{"compound": "Er2CuO4", "space_group": "I4/mmm", "method": "PBEsol", "theoretical VBM–CBM gap [eV]": 0.00}
{"compound": "GeSbTe3", "space_group": "P21/m", "system": "applied [010]–[100] shear of +0.75%", "method": "rev-vdW-DF2", "theoretical VBM–CBM gap [eV]": 0.00}
{"compound": "Nb2CrB6", "space_group": "P6/mmm", "method": "LDA", "volume [Å³/atom]": 8.4}
{"compound": "α-MoB2", "space_group": "P6/mmm", "system": "-3% biaxial strain in the (11-20) plane", "method": "optB88-vdW", "volume [Å³/atom]": 8.6, "expt.": "unstrained MoB2 (P6/mmm): volume = 8.27 Å³/atom (diffraction)"}
{"compound": "RbLuTe2", "space_group": "P63/mmc", "method": "r²SCAN+SOC", "electron effective mass m* [m_0]": 0.47}
{"compound": "NaNbWO6", "space_group": "P-421m", "method": "HSE06", "theoretical VBM–CBM gap [eV]": 3.90}
{"compound": "Cd2SnO4", "space_group": "Pbam", "method": "PBEsol", "volume [Å³/atom]": 12.7, "expt.": "volume = 12.51 Å³/atom (diffraction)"}
{"compound": "CH4N2Te", "space_group": "Pnma", "method": "rVV10", "theoretical E_g^dir [eV]": 2.418}
{"compound": "SiS2", "space_group": "P42/nmc", "method": "AFQMC", "atomization energy per atom [eV/atom]": 4.304, "expt.": "SiS2 (Ibam): cohesive energy = 4.21 eV per atom (heats of formation)"}
{"compound": "BaAu2Si", "space_group": "P63/mmc", "method": "PET-OMAD-S (machine-learned potential)", "remark": "without LO-TO splitting", "top zone-centre optical mode [cm⁻¹]": 219}
{"compound": "CoAgAu5", "space_group": "R3m", "system": "AFM stacking of FM (0001) layers", "method": "PBEsol", "theoretical VBM–CBM gap [eV]": 0.00}
{"compound": "Cs2PbZn2S4", "space_group": "C2/m", "system": "(001)-plane biaxial strain: +0.8%", "method": "HSE06", "absorption edge at α = 10 μm⁻¹ [eV]": 3.753, "reflectivity R(λ = 589 nm) [%]": 17.22, "optical constant n at 589 nm": 2.419, "imaginary refractive index (589 nm)": 0.000, "optical constant n at 193 nm": 1.826, "imaginary refractive index (193 nm)": 1.446}